First-principles data

AlInN2 (P-4m2) (+1% uniaxial strain along [100]) was studied in SOGGA11, where its lowest optical phonon at the zone centre (negative if imaginary) equals 199.5 cm⁻¹.
Within MS2, Rb3SeO4F (P-43m) (remark: doubtful: it includes the strain energy of another functional's geometry) is found to have a formation energy of -1.70 eV per atom.
Within r2SCAN, VPdSb (F-43m) (at 2.5 GPa) is found to have a volume of 19.3 Å³ per atom.
Within r2SCAN+D3(BJ), InSe (C2/m, monoclinic) (uniaxial ε_[001] = -4.5%, ε_⊥ = 0) (remark: doubtful: it relaxed to a cell whose proportions differ from the given one's by over 8%) is found to have an energy relative to the unstrained cell of 5.198 meV/atom and a uniaxial stress, positive in tension of -1.431 GPa.
Within r2SCAN+D3(BJ), HfSnS2Te2 (P3m1, trigonal) is found to have a density of states within about 0.2 eV of the Fermi level of 0.193 states/eV per atom.
PbB2HfS6 (R-3) was studied in PBEsol, where its elastic constant C13 equals 45.51 GPa, its elastic constant C33 equals 54.94 GPa, its elastic constant C44 equals 21.16 GPa, its Poisson's ratio (Hill average) equals 0.331, its longitudinal speed of sound in a polycrystal equals 4.364 km/s and its transverse speed of sound in a polycrystal equals 2.195 km/s.
Sc2MoAl3 (R-3m, rhombohedral) was studied in rMS-RPBEl, where its formation energy equals -0.41 eV per atom.
Within PBEsol, MgSc2O (R-3m, rhombohedral) is found to have an elastic Debye temperature of 469.6 K.
Within PBEsol, Na2MgCl4 (Cmmm) is found to have a formation energy of -1.89 eV per atom.
Within PBEsol, rutile SnO2 (P42/mnm) (remark: without LO-TO splitting) is found to have a highest zone-center phonon of 733 cm⁻¹. As measured, it has a highest zone-centre phonon of 779.5 cm⁻¹ (rutile, powder, 80 K, Raman spectroscopy).
Within vdW-DF3-opt2, Y2ScGaN4 (Pmmm) is found to have a formation energy of -1.40 eV per atom.
Hf4GaPb (I422, tetragonal) was studied in PBEsol, where its lowest optical phonon at the zone centre (negative if imaginary) equals 41.53 cm⁻¹.
FrRbK2OBr2 (I4mm, tetragonal) was studied in r2SCAN+D3(BJ)-ATM, where its static dielectric constant equals 6.9.
CdPb2HgS3Se (Pm, monoclinic) was studied in PBEsol, where its hole mass (harmonic mean over directions) equals 0.732 m_e.
Within BEEF-vdW, HfSnPtSe5S (P1) is found to have a formation energy of -0.64 eV per atom.
Within LDA, In2PbGeTe2 (Cm, monoclinic) (remark: doubtful: it includes the strain energy of another functional's geometry) is found to have an energy of mixing from InGeTe and InPbTe in the R-3m structure of -2.393 meV/atom.